YGa4N5 (R-3m) was studied in SevenNet-0 (machine-learned potential), where its elastic constant C44 equals 72.98 GPa, its Poisson's ratio (Hill average) equals 0.356, its longitudinal speed of sound in a polycrystal equals 6.929 km/s, its transverse speed of sound in a polycrystal equals 3.272 km/s and its elastic Debye temperature equals 495.8 K.
Within AM05, BaSrRu2O6 (Imm2) is found to have a density of states within about 0.2 eV of the Fermi level of 0.532 states/eV per atom, a spin polarisation near the Fermi level of -15.76 % and a largest spin moment on one atom of 1.160 μB.
wurtzite AlN (P63mc) (+2% biaxial strain in the (0001) plane) was studied in DFT (PBE), where its static permittivity equals 9. In the lab, unstrained AlN (wurtzite, P63mc) shows a static permittivity of 9.14 (average).
O3-potassium chromium disulfide was studied in DFT (PBEsol), where its largest spin moment on one atom equals 2.741 μB. Experiment gives KCrS2 (R-3m) an ordered moment of 3.04 μB (powder, for Cr, neutron diffraction).
BN (boron nitride) (Fmm2) (ε_[010] = -3%, uniaxial) was studied in GFN1-xTB (tight binding), where its computed band gap equals 3.7 eV. As measured, unstrained BN (hexagonal, P63/mmc) has a band gap of 6.5 eV (approximate).
Within HSEsol, Tl2LiFeF6 (P-3m1) is found to have a largest spin moment on one atom of 4.308 μB.
Be2Hf2AlSb (P-6m2) was studied in rVV10 (remark: doubtful: it includes the strain energy of another functional's geometry), where its energy of formation equals -0.1 eV/atom.
TaMnPb<sub>2</sub>Si<sub>2</sub> (C2/m) was studied in DFT (PBEsol), where its density equals 10.27 g/cm³, its mean distance to the nearest neighbour equals 2.697 Å, its lattice constant a equals 8.910 Å, its lattice constant b equals 3.555 Å, its lattice constant c equals 7.569 Å and its β of the conventional cell equals 107.6 °.
Within DFT (r2SCAN), Cd<sub>2</sub>GaIn<sub>3</sub>O<sub>8</sub> (R-3m) is found to have an energy of formation of -1.7 eV/atom.
Within DFT (PBEsol), BaPd<sub>2</sub>As<sub>2</sub> (I4/mmm) (initialized in the C2/m phase) is found to have an energy of formation of -0.8 eV/atom.
Within PBE0@PBE, LiMgN (lithium magnesium nitride) (Pnma) (biaxially strained by -1.5% in the (100) plane) is found to have a computed band gap of 4.1 eV. Experimentally, unstrained LiMgN (alloy, Fm-3m) has a band gap of 3.2 eV (photoacoustic spectroscopy).
W4Ni3 (Fmm2) was studied in PET-OMat-S (machine-learned potential), where its shear modulus (Hill average) equals 78.27 GPa, its Young's modulus (Hill average) equals 212.0 GPa, its Poisson's ratio (Hill average) equals 0.354, its longitudinal speed of sound in a polycrystal equals 4.727 km/s, its transverse speed of sound in a polycrystal equals 2.247 km/s and its elastic Debye temperature equals 312.6 K.
Within PBE+D3(BJ), In<sub>3</sub>GaSe<sub>2</sub>S<sub>2</sub> (P3m1) (biaxially strained by -3% in the (0001) plane) is found to have a computed smallest direct gap of 1.171 eV.
Within DFT (LDA), 4H-SiC (P63mc) is found to have a hole mass (harmonic mean over directions) of 0.639 m_e. Measurements on it find a hole mass of 1 m_e (4H, density-of-states).
Within PW91, vacancy-ordered double perovskite cesium titanium(IV) chloride (at p = 6 GPa) (remark: doubtful) is found to have a hole mass (harmonic mean over directions) of 1.514 m_e.
Within B3LYP, Zn2Hg2SeSTe2 (P3m1, No. 156) (uniaxial [0001] strain of +3%) is found to have a computed smallest direct gap of 0.818 eV.